DFT results

compound	symmetry	case	observed	method	calculated band gap [eV]
CN₂Ta₃	Imm2	(010)-oriented surface, 9.0 Å film	-	r2SCAN	0.00
BP	P6₃/mmc	sheet, 3 layers	bulk BP (F-43m): band gap 2.0 eV (300 K)	HSEsol	0.48
SSb₂SeTe	R3m	sheet, 2 layers	-	HSE06@PBE	0.89
CoFe₄	I4/m	(110)-oriented surface, 13.3 Å film	-	PBEsol	0.00
In2GaAl2P2As3	Pm	-	-	PBE+D2	0.79
Mg₂O₈Sn₃	C2/m	(100)-oriented surface, 9.9 Å film	-	PBE+D3(BJ)	2.52
SrSn4	Cmcm	-	band gap 0 eV (a metal, no gap)	PBE	0.00
rutile HfO₂	-	-	HfO2 (monoclinic, P21/c): band gap 5.31 eV (powder, 300 K, diffuse reflectance)	HSE03	5.26
Al3B2P5	Imm2	(100) surface, 3.6 Å film	-	PBE	1.44
FeNi	-	(001) film, about 9 Å thick ({10-10} on the underlying hexagonal axes), with Cu for the outermost Fe	-	PBEsol	0.00
Nb₂PdS₃Se₃	Cm	-	-	PBE+D3(BJ)	0.00
Pb2Bi2Te5	Cm	-	-	PBE	0.00
α-cristobalite-like CO₂	P4₁2₁2	(100)-oriented surface, 8.2 Å film	-	HSE06@PBE	7.26
2H-AlAuO₂	P6₃/mmc	(112̄0)-oriented surface, 7.3 Å film	-	PBE	0.70
As₂Ga₃Sb	Imm2	(100)-oriented surface, 4.1 Å film	-	PBE0@PBE	2.71
rutile MoO₂	P4₂/mnm	(001)-oriented surface, 4.0 Å film	-	revPBE	0.00